- Sn2BO3Br in P321, no. 150: MACE-MPA-0 (machine-learned potential) bulk elastic modulus 30 GPa
- InSbSSe2 in P3m1, +0.5% uniaxial strain along [11-20]: rev-vdW-DF2 calculated smallest direct gap 0.426 eV
- SrCaMgSi7 in P-4m2, no. 115: PET-OMat-S (machine-learned potential) formation energy per atom -0.08 eV/atom
- NaAg2AlF6 in Fm-3m, at 1.5 GPa: HSE06 calculated smallest direct gap 4.791 eV, hole conductivity effective mass (directional harmonic mean) 3.432 mₑ
- Cd5Be3S7Te in Cm, no. 8: PBEsol hole conductivity effective mass (directional harmonic mean) 0.509 mₑ
- MoO3 in P63, no. 173: PBEsol Hill shear modulus 56.78 GPa, polycrystalline Young's modulus (Hill) 137.3 GPa, elastic stiffness coefficient c11 144.7 GPa, elastic stiffness coefficient c12 40.80 GPa, elastic stiffness coefficient c13 36.54 GPa
- Cs3RhF6 in R-3, no. 148: PET-MAD-S 1.6 (machine-learned potential) bulk elastic modulus 35 GPa
- Ge3Si3C2 in Pm, no. 6, biaxial ε∥ = +0.5%, (001) plane: r²SCAN longest C bond length in the first coordination shell 1.581 Å, εzz (z normal to the (001) plane) -0.343 %
- Cs2LuScTe4 in R-3m, no. 166: r²SCAN bulk elastic modulus 31 GPa
- H8Mn3P2O12 in P21/c: r2SCAN+rVV10 (remark: not the ground state) maximum site-projected spin moment 4.392 μ_B
- Ag3BiGa2Se6 in I-4, no. 82: r²SCAN V/N 27.1 Å^3/atom
- Ti2FeNi9 in P4/mmm, no. 123: EAM (force field) lowest ω_opt(Γ) (< 0 if imaginary) 97.86 cm^-1
- Ti4Mo in R-3m, no. 166: EAM (force field) elastic stiffness coefficient c44 40.45 GPa, Voigt-Reuss-Hill Poisson ratio ν_VRH 0.333, isotropic aggregate VP 5.856 km s⁻¹, polycrystalline shear wave velocity 2.932 km s⁻¹, Debye characteristic temperature from elastic data 378.5 K; vs experimental value: Ti0.8Mo0.2 (alloy, bcc (β), Im-3m): Debye temperature 305 K (calorimetric, low-temperature specific heat)
- HfTaGe in I4/mmm, no. 139: HSE06 (remark: without LO-TO splitting) top zone-centre optical mode 240 cm^-1
- PbMn2Cl6 in P-31m, no. 162: MACE-MPA-0 (machine-learned potential) V/N 26.7 Å^3/atom
- CoNiCu in P3m1, no. 156, external pressure of 4 GPa: optB88-vdW net magnetic moment μ 0.68 μ_B/atom
- Mn4PtNi5 in C2/m, no. 12: r²SCAN electronic density of states near the Fermi level (within about 0.2 eV) 0.415 states/eV per atom, spin polarisation near the Fermi level -22.47 %, maximum site-projected spin moment 3.722 μ_B
- WS2 in P-6m2, no. 187, biaxial ε∥ = +1.5%, (0001) plane: CHGNet 0.3.0+D3(BJ) (machine-learned potential) V/N 18.3 Å^3/atom; vs experimental value: unstrained WS2 (R3m): volume 17.74 Å³/atom (diffraction)
- TaCoRuAl5 in Pmm2, no. 25: r2SCAN+rVV10 formation energy per atom -0.34 eV/atom
- C6H6N2O4Se in Cc, no. 9: SevenNet-0+D3(BJ) (machine-learned potential) (remark: without LO-TO splitting) top zone-centre optical mode 3228 cm^-1
- MgCd2ZnSe4 in P-42m, no. 111: PBEsol electron effective mass m* 0.10 mₑ
- C10H10Cl2CdN6O2 in P-1, no. 2: rVV10 formation energy per atom -0.34 eV/atom
- W2Si in P-31m, -1% biaxial strain in the (0001) plane: r²SCAN εzz (z normal to the (0001) plane) 1.385 %
- AgAlTe2 in Amm2, no. 38: PBEsol (remark: doubtful: it relaxed to a cell whose proportions differ from the given one's by over 8%) electronic density of states near the Fermi level (within about 0.4 eV) 0.187 states/eV per atom, energy difference ΔE with respect to the I-42d ordered configuration 97.08 meV per atom